{"formula": "Na2TiF6", "sg": "P-62m", "xc": "PET-MAD-S 1.6 (machine-learned potential)", "elastic constant C44 [GPa]": 26.96, "Poisson's ratio (Hill average)": 0.305, "longitudinal speed of sound in a polycrystal [km/s]": 5.497, "transverse speed of sound in a polycrystal [km/s]": 2.913, "elastic Debye temperature [K]": 446.4}
{"formula": "Mg6ZrTe8", "sg": "Fm-3m", "xc": "PBEsol", "shear modulus (Hill average) [GPa]": 26.54, "Young's modulus (Hill average) [GPa]": 65.95, "elastic constant C11 [GPa]": 84.44, "elastic constant C12 [GPa]": 21.83, "elastic constant C44 [GPa]": 23.76}
{"formula": "Ba2IrO4", "sg": "I4/mmm", "case": "+1% biaxial strain in (110), no Poisson relaxation", "xc": "LDA", "density of states within about 0.2 eV of the Fermi level [states/eV per atom]": 0.555}
{"formula": "barium tin oxide", "sg": "C2/m", "xc": "PBEsol", "lowest optical phonon at the zone centre (negative if imaginary) [cm⁻¹]": 55.38, "mean electronic relative permittivity": 4.115, "long-wavelength refractive index (mean over directions)": 2.029, "lab value": "BaSnO3 (Pm-3m): electronic permittivity = 3.39 (single crystal, 298 K, melt-grown, ellipsometry), refractive index = 2.07 (single crystal, at 800 nm, melt-grown, ellipsometry)"}
{"formula": "WTaMoRu", "sg": "P4mm", "xc": "PBEsol", "lowest optical phonon at the zone centre (negative if imaginary) [cm⁻¹]": 110.0, "resistivity from phonons at 300 K (in the basal plane) [μΩ cm]": 49.57, "resistivity from phonons at 300 K (along c) [μΩ cm]": 59.67, "electron-phonon coupling constant λ": 1.028, "electrons' mean free path at 300 K [nm]": 3.391}
{"formula": "La2Rh", "sg": "R-3m", "case": "(0001) in-plane biaxial strain of -2.4%", "xc": "HSE06", "lowest optical phonon at the zone centre (negative if imaginary) [cm⁻¹]": 65.42}
{"formula": "alpha-zirconium monosilicide", "xc": "WC", "energy of formation [eV/atom]": -1.02, "lab value": "formation enthalpy = -35.3 kcal/mol, or -0.765 eV/atom (B27, 298 K)"}
{"formula": "Sc2Ru4ZnGa", "sg": "P4/mmm", "xc": "MACE-MPA-0 (machine-learned potential)", "volume [Å³/atom]": 15.2}
{"formula": "Rb2Au2Se3S", "sg": "Amm2", "xc": "WC", "remark": "doubtful: it includes the strain energy of another functional's geometry", "energy of formation [eV/atom]": -0.56}
{"formula": "CsKPbF6", "sg": "P312", "xc": "PBEsol", "lowest optical phonon at the zone centre (negative if imaginary) [cm⁻¹]": 24.25, "mean electronic relative permittivity": 2.018, "long-wavelength refractive index (mean over directions)": 1.420, "birefringence (extraordinary less ordinary index)": -0.024}
{"formula": "Hg2BC2", "sg": "I4/mmm", "xc": "HSE06", "volume [Å³/atom]": 13.8}
{"formula": "In3AlPAs3", "sg": "Pmm2", "case": "at a pressure of 2 GPa", "xc": "r²SCAN", "calculated band gap [eV]": 0.92}
{"formula": "CsH2SI", "sg": "Pmma", "xc": "HSE06", "remark": "doubtful: it relaxed to a cell whose proportions differ from the given one's by over 8%", "volume [Å³/atom]": 37.7}
{"formula": "Y2In2GaN5", "sg": "R-3m", "xc": "r²SCAN", "calculated smallest direct gap [eV]": 1.799}
{"formula": "CaTaN2", "sg": "R-3m", "xc": "HSEsol+SOC", "calculated band gap [eV]": 0.00}
{"formula": "W5Ag", "sg": "Cmmm", "xc": "HSE06", "bulk modulus [GPa]": 282}
{"formula": "barium zincate", "sg": "R-3m", "case": "at a pressure of 1 GPa", "xc": "PBEsol", "volume [Å³/atom]": 21.3, "lab value": "BaZnO2 (P3121) at ambient pressure: volume = 17.00 Å³/atom (diffraction)"}
{"formula": "Hf4TaW3Si4", "sg": "I-42m", "case": "(001) in-plane biaxial strain of -0.75%", "xc": "optB88-vdW", "density of states within about 0.4 eV of the Fermi level [states/eV per atom]": 0.456}
{"formula": "Ta2Nb2CN", "sg": "P3m1", "xc": "r²SCAN", "remark": "without LO-TO splitting", "top optical phonon [cm-1]": 634}
{"formula": "Ba2AuP", "sg": "R3m", "xc": "PBEsol", "bulk modulus [GPa]": 29}
{"formula": "niobium germanium carbide MAX phase", "sg": "P63/mmc", "xc": "r²SCAN", "lowest optical phonon at the zone centre (negative if imaginary) [cm⁻¹]": 104.5}
{"formula": "Ta3P5", "sg": "Cmcm", "case": "-1.5% biaxial strain in the (010) plane", "xc": "PBEsol", "remark": "doubtful: this method may have relaxed the cell to another structure than the given one", "density of states within about 0.4 eV of the Fermi level [states/eV per atom]": 0.440, "energy relative to the unstrained cell [meV/atom]": 4.891, "mean in-plane stress, positive in tension [GPa]": -2.901}
{"formula": "MgScS2", "sg": "R-3m", "xc": "PBEsol", "calculated band gap [eV]": 0.00}
{"formula": "GeSi5", "sg": "P3m1", "case": "at a pressure of 0.5 GPa", "xc": "PET-MAD-S 1.6 (machine-learned potential)", "volume [Å³/atom]": 20.4}
{"formula": "Mg3BN3", "sg": "P4/mmm", "xc": "r²SCAN", "remark": "without LO-TO splitting", "top optical phonon [cm-1]": 1777}
{"formula": "RbSrCaO6I", "sg": "R3", "xc": "r2SCAN+D4", "highest zone-centre vibration of the computed cell [cm⁻¹]": 727.7, "energy of mixing from RbSr2O6I and RbCa2O6I in the R-3 structure [meV/atom]": 10.99}
{"formula": "γ-indium monoselenide", "case": "at a pressure of 1.5 GPa", "xc": "HSE06+D3(BJ)", "calculated smallest direct gap [eV]": 1.220, "lab value": "InSe (rhombohedral, R3m) at ambient pressure: smallest direct gap = 1.35 eV"}
{"formula": "HfZrSi", "sg": "P4/nmm", "case": "at the lattice parameters of HfTiSi", "xc": "r²SCAN", "density of states within about 0.2 eV of the Fermi level [states/eV per atom]": 0.449}
{"formula": "InGa2P3", "sg": "I-4m2", "xc": "TPSS", "calculated smallest direct gap [eV]": 1.316}
{"formula": "La2Ni8SiGe", "sg": "Immm", "xc": "PBEsol", "density of states within about 0.4 eV of the Fermi level [states/eV per atom]": 0.628}
{"formula": "Sc3Au2Zn", "sg": "P4/mmm", "xc": "r²SCAN", "bulk modulus [GPa]": 102}
{"formula": "AlTlSb2", "sg": "I-42d", "xc": "r²SCAN", "remark": "without LO-TO splitting", "top optical phonon [cm-1]": 306}